NdBi2O4Br (P4/mmm): theory against experiment

Volume
- calculated, MACE-MPA-0 (machine-learned potential): 18.61 Å³/atom
- calculated, PBE: 18.52 Å³/atom
- calculated, r²SCAN: 18.18 Å³/atom
- expt.: 17.78 Å³/atom (diffraction)

Lattice constant c
- calculated, PBE: 9.407 Å
- calculated, PBEsol: 9.092 Å
- expt.: 9.219 Å (diffraction)

Lattice constant a
- calculated, PBE: 3.968 Å
- calculated, PBEsol: 3.917 Å
- expt.: 3.928 Å (diffraction)